First-principles data

Q: What does PBEsol give for orthorhombic platinum silicide (Pnma, no. 62) (-4.5% biaxial strain in the (001) plane, other dimensions held)?
A: The N(E) within ~0.2 eV of E$_{F}$ is 0.233 states/eV per atom, the strain energy per atom is 93.90 meV per atom and the mean in-plane stress (negative in compression) is -25.04 GPa.

Q: What does HSE06 give for O$_{4}$V$_{3}$ (Fd-3m, no. 227)?
A: The net magnetic moment μ is 1.0 μ_B/atom.

Q: What does PET-MAD-S 1.6 (machine-learned potential) give for ordered Sc$_{0.5}$Ga$_{0.5}$N (P3m1, no. 156)?
A: The atomic volume is 13 A^3/atom.

Q: What does LDA give for ordered BaHf$_{0.5}$Zr$_{0.5}$O$_{3}$ (Fm-3m, no. 225)?
A: The ρ$_{calc}$ is 7.479 g cm⁻³, the average nearest-neighbor distance is 2.237 Å, the unit cell dimension a is 8.285 Å and the ⟨d$_{NN}$⟩ (Hf site, 6-fold coordination) is 2.061 Å.

Task: estimate the r2SCAN result for AuCl$_{6}$InK$_{2}$ (Fm-3m, no. 225).
Answer: ρ$_{calc}$ 3.582 g cm⁻³, average nearest-neighbor distance 2.770 Å, unit cell dimension a 10.38 Å and ⟨d$_{NN}$⟩ (In site, 6-fold coordination) 2.529 Å

Q: What does PBE0@PBE give for GaAl2P2As (Imm2) (+1.5% shear strain between [001] and [100])?
A: The computed bandgap energy is 2.7 eV.

Task: estimate the PBE+D3 result for K2IBr (P4/mmm).
Answer: C33 36.02 GPa and C44 2.98 GPa

Task: estimate the LDA result for Ca$_{3}$NSb (Pm-3m, no. 221) (on the lattice of Ca3NBi).
Answer: hole effective mass m$_{h}$* harmonically averaged over directions 0.139 m_0, shear modulus (VRH average) 53.60 GPa, polycrystalline Young's modulus (Hill) 124.8 GPa, C11 135.9 GPa and C12 24.92 GPa

Task: estimate the r2SCAN result for O$_{6}$PbSnTiZr (Imm2, no. 44).
Answer: longest center-to-vertex distance in the O coordination polyhedron 2.096 Å

Task: estimate the LDA result for CGePbSn (P3m1, no. 156) (remark: doubtful: it includes the strain energy of another functional's geometry).
Answer: formation enthalpy 0.7 eV atom⁻¹

Q: What does PBEsol give for fcc gold?
A: The C44 is 35.21 GPa, the ν$_{H}$ is 0.435, the speed of sound (longitudinal, polycrystalline) is 3.279 km/s, the v$_{t}$ (polycrystal) is 1.114 km/s and the elastic Debye temperature θ$_{D}$ is 146.7 K.
As measured, it has a C44 of 42 GPa (cubic, single crystal, 296.5 K), a Poisson's ratio of 0.42 (fcc, as drawn), a longitudinal speed of sound of 3.24 km/s (polycrystal, 295 K), a transverse speed of sound of 1200 m/s (293 K, hard-drawn) and a Debye temperature of 165 K (low-temperature value).

Task: estimate the MACE-MPA-0+D3(BJ) (machine-learned potential) result for BaCaHf2O6 (P4/mmm).
Answer: formation enthalpy -3.6 eV atom⁻¹

Q: What does PBE give for Co$_{3}$Fe$_{2}$Pt$_{3}$ (P-4m2, no. 115) (+1.6% biaxial strain in the (001) plane)?
A: The N(E) within ~0.2 eV of E$_{F}$ is 0.791 states/eV per atom, the electron spin polarization in an energy window around E$_{F}$ is -56.57 %, the largest on-site spin moment is 3.074 Bohr magnetons, the strain energy per atom is 4.468 meV per atom and the mean in-plane stress (negative in compression) is 3.720 GPa.

Task: estimate the PBE+D3(BJ) result for MoReS$_{8}$W$_{2}$ (Imm2, no. 44) (-3.6% uniaxial strain along [100], other dimensions held).
Answer: computed bandgap energy 0.0 eV

Task: estimate the PBEsol result for C$_{2}$TaZr (R-3m, no. 166).
Answer: atomic volume 12 A^3/atom

Q: What does PBE give for rubidium cadmium trifluoride (Pm-3m, no. 221) (-1.5% biaxial strain in the (110) plane) (remark: without LO-TO splitting)?
A: The top zone-centre optical mode is 422 1/cm.

Task: estimate the r2SCAN result for Al$_{3}$CoCuNi (Cmcm, no. 63).
Answer: formation enthalpy -0.3 eV atom⁻¹

Q: What does PBE+rVV10L give for C$_{2}$HfTa (P2/m, no. 10) (on the lattice of TiTaC2)?
A: The N(E) within ~0.4 eV of E$_{F}$ is 0.237 states/eV per atom.

Q: What does PBEsol give for silver aluminium telluride (P-3m1, no. 164) (+1.5% biaxial strain in the (0001) plane)?
A: The N(E) within ~0.2 eV of E$_{F}$ is 0.177 states/eV per atom, the average v$_{F}$ is 4.333 10⁵ m/s, the strain energy per atom is 2.207 meV per atom and the mean in-plane stress (negative in compression) is 1.063 GPa.

Task: estimate the PET-OMAD-S+D3(BJ) (machine-learned potential) result for As$_{2}$Br$_{2}$ScV (Pm, no. 6).
Answer: atomic volume 21 A^3/atom

Q: What does PW91 give for Ba$_{2}$O$_{6}$SnZr (P4/mmm, no. 123)?
A: The atomic volume is 15 A^3/atom.

Task: estimate the PBEsol result for BGeLiO$_{4}$ (I-4, no. 82).
Answer: atomic volume 10 A^3/atom
Measurements on it find a volume of 9.99 Å³/atom (diffraction).

Q: What does rev-vdW-DF2 give for rock-salt zirconium mononitride (Fm-3m, no. 225) (+2.25% uniaxial strain along [001])?
A: The N(E) within ~0.2 eV of E$_{F}$ is 0.341 states/eV per atom, the average v$_{F}$ is 9.919 10⁵ m/s, the strain energy per atom is 9.142 meV per atom and the uniaxial stress (tension positive) is 10.20 GPa.

Q: What does PBE give for Al$_{6}$N$_{8}$SnZn (Pm, no. 6)?
A: The hole effective mass m$_{h}$* harmonically averaged over directions is 0.738 m_0.

Q: What does LAK give for HfTa2MoC4 (R3m)?
A: The atomic volume is 11 A^3/atom.

Task: estimate the MACE-MPA-0 (machine-learned potential) result for MgTi4O8 (R-3m) (+1.5% biaxial strain in the (0001) plane).
Answer: strain energy per atom 4.913 meV per atom and mean in-plane stress (negative in compression) 4.434 GPa

Task: estimate the PBEsol result for ordered ZnS$_{0.5}$Se$_{0.5}$ (P3m1, no. 156) (+3% biaxial strain in the (11-20) plane, other dimensions held).
Answer: effective mass of electrons 0.12 m_0

Q: What does PBEsol+D3(BJ) give for β-MgCl2 (P-3m1) (+1% biaxial strain in the (0001) plane)?
A: The effective mass of electrons is 0.36 m_0.

Q: What does PBE give for ordered Cd$_{0.5}$Zn$_{0.5}$O (P3m1, no. 156) (+0.75% biaxial strain in the (0001) plane)?
A: The unit cell dimension a is 3.456 Å, the c-axis lattice parameter is 5.638 Å, the ρ$_{calc}$ is 5.974 g cm⁻³, the average nearest-neighbor distance is 2.048 Å, the shortest Zn–neighbor distance in the first coordination shell is 1.970 Å and the longest center-to-vertex distance in the Zn coordination polyhedron is 2.073 Å.

Q: What does PBEsol give for AlGaInO$_{6}$Sc (R3, no. 146) (-2.25% biaxial strain in the (0001) plane) (remark: doubtful)?
A: The hole effective mass m$_{h}$* harmonically averaged over directions is 2.008 m_0 and the mean in-plane stress (negative in compression) is -9.664 GPa.

Task: estimate the PBEsol result for In2Ga2P3As (Pmm2) (-1% uniaxial strain along [100]).
Answer: effective mass of electrons 0.06 m_0

Q: What does HSE06@PBE give for ordered Cd$_{0.5}$Zn$_{0.5}$Te (R3m, no. 160) (+1% biaxial strain in the (0001) plane)?
A: The computed bandgap energy is 1.3 eV.